{"compound": "SrSi2", "space_group": "P63mc", "method": "SOGGA", "calculated electronic band gap [eV]": 0.0, "experiment": "SrSi2 (P4132): band gap 0.04 eV (infrared optical conductivity)"}
{"compound": "CsPbBr3", "space_group": "Cmcm", "method": "HISS+SOC", "calculated electronic band gap [eV]": 3.0}
{"compound": "intermetallic CaNiSn", "space_group": "P4/nmm", "method": "HISS", "calculated electronic band gap [eV]": 0.0}
{"compound": "Ca5B3O9F", "space_group": "Cm", "system": "P = 8 GPa", "method": "DD-RSH-CAM", "calculated electronic band gap [eV]": 8.8}